Calculated properties

Q: What does HISS give for Ag<sub>2</sub>SiS<sub>3</sub> (space group No. 9) (-3% uniaxial strain along [010], other dimensions held)?
A: The calculated minimum direct band gap is 3.221 eV, the E<sub>strain</sub> is 6.192 meV/atom and the σ (uniaxial, tension positive) is -3.133 GPa.

Task: estimate the HSE result for ordered GaAs<sub>0.4</sub>Sb<sub>0.6</sub> (space group No. 44).
Answer: calculated minimum direct band gap 0.619 eV

Task: estimate the optB88-vdW result for Al3BP3As (space group Pmm2).
Answer: calculated minimum direct band gap 0.885 eV

Q: What does HSE give for CdAl<sub>2</sub>SeTe<sub>3</sub> (space group No. 1) (on the lattice of ZnAl2SeTe3)?
A: The calculated minimum direct band gap is 2.682 eV.

Task: estimate the DD-PBE0 result for Rb<sub>5</sub>H<sub>4</sub>Cl (space group No. 71).
Answer: calculated minimum direct band gap 5.988 eV

Q: What does HSE give for BaZrO<sub>3</sub> (barium zirconate) (space group No. 140) (+3% biaxial strain in the (001) plane, other dimensions held)?
A: The calculated minimum direct band gap is 4.530 eV.
Experiment gives unstrained BaZrO3 (cubic perovskite, Pm-3m) a smallest direct gap of 4.89 eV (UV-visible transmittance).

Task: estimate the HSE result for CdIn2S4 (space group I-42m) (+3% shear strain between [001] and [100]).
Answer: calculated minimum direct band gap 2.337 eV
Experimentally, unstrained CdIn2S4 (Fd-3m) has a smallest direct gap of 2.62 eV (300 K, absorption).

Q: What does HSE give for CsKPbF<sub>6</sub> (space group No. 156) (-2% biaxial strain in the (0001) plane)?
A: The calculated minimum direct band gap is 5.676 eV.